Hf1 Sb4 Sr1 Zn4 [P2/m] was studied in MACE-MPA-0 (machine-learned potential) (remark: doubtful: it relaxed to a cell whose proportions differ from the given one's by over 8%), where its volume equals 24.5 Å³/atom.
Within GGA-PBEsol, TiCr2Ge6 [C222] (-3% biaxial strain in the (001) plane) (remark: doubtful) is found to have a density of states within about 0.2 eV of the Fermi level of 0.319 states/eV per atom and a spin polarisation near the Fermi level of -33.03 %.
C3 Si5 [P-43m] (in the unit cell of Ge₅C₃) was studied in PET-MAD-S 1.6 (machine-learned potential) (remark: without LO-TO splitting), where its top optical phonon equals 630 cm-1.
tantalum phosphide [P-6m2] (-1.2% (0001) biaxial strain) was studied in r²SCAN, where its lowest optical phonon at the zone centre (negative if imaginary) equals 324.6 cm⁻¹.
BaCu3O4 [Cmmm] was studied in WC, where its density of states within about 0.2 eV of the Fermi level equals 0.375 states/eV per atom.
W2SeTe3 [P3m1] (at 2 GPa) was studied in MACE-MPA-0+D3(BJ) (machine-learned potential), where its volume equals 22.6 Å³/atom.
CoPtCu [P3m1] was studied in r²SCAN (remark: not the ground state; doubtful: it includes the strain energy of another functional's geometry), where its energy of formation equals 0.00 eV/atom.
AlBNP [P3m1] was studied in PET-MAD-S 1.6+D3(BJ) (machine-learned potential), where its energy of formation equals -0.88 eV/atom.
Within GGA-PBEsol, As1 Ga3 P1 Sb1 [Cm] is found to have a hole mass (harmonic mean over directions) of 0.074 m_e.
KPbAs [P63/mmc] (on the lattice of KHgAs) was studied in GGA-PBEsol, where its mean distance to the nearest neighbour equals 2.949 Å and its mean distance from the Pb site to its 3 nearest neighbours equals 2.618 Å.
In the lab, unstrained HfS2 (CdI2 type, P-3m1) shows an electronic permittivity of 5.3 (in the basal plane, 298 K, infrared reflectance). In the lab, unstrained HfS2 (P-3m1) shows a refractive index of 2.49. Within PBE+D3(BJ), 1T-hafnium disulfide [P-3m1] (ε_[1-100] = -2%, uniaxial) is found to have a lowest optical phonon at the zone centre (negative if imaginary) of 149.3 cm⁻¹, a mean electronic relative permittivity of 9.348 and a long-wavelength refractive index (mean over directions) of 3.058.
Experiment gives SiC (P63mc) a band gap of 3.3 eV (2H, 298 K, indirect, approximate). Within optB88-vdW, 2H-silicon carbide is found to have a computed band gap of 2.48 eV.
Within GGA-PBEsol, Al1 Ga2 P3 [Imm2] is found to have a computed smallest direct gap of 1.861 eV.
In the lab, MgZnO2 (alloy, P63mc) shows a band gap of 4.5 eV (film). MgZnO2 [R-3m] (-1% uniaxial strain along [11-20]) was studied in HSE06+D3(BJ), where its computed smallest direct gap equals 4.041 eV.
Co3 Ru1 Si4 [R3] (+1% [1-100] uniaxial strain, lateral dimensions fixed) was studied in revPBE, where its density of states within about 0.2 eV of the Fermi level equals 0.572 states/eV per atom, its spin polarisation near the Fermi level equals -48.64 % and its largest spin moment on one atom equals 0.282 μB.
Within GGA-PBEsol, Mn3Al [I4/mmm] (+1% biaxial strain in the (001) plane) is found to have a computed band gap of 0.00 eV.